Task: estimate the r²SCAN+D3(BJ) result for CuAu-type copper indium sulfide (-0.5% biaxial strain in the (001) plane).
Answer: average volume per atom 20.9 Å³/atom
As measured, unstrained CuInS2 (I-42d) has a volume of 21.04 Å³/atom (diffraction).

Task: estimate the r²SCAN result for HfNNb₂ in P4/nmm (+3% biaxial strain in the (001) plane).
Answer: average volume per atom 15.6 Å³/atom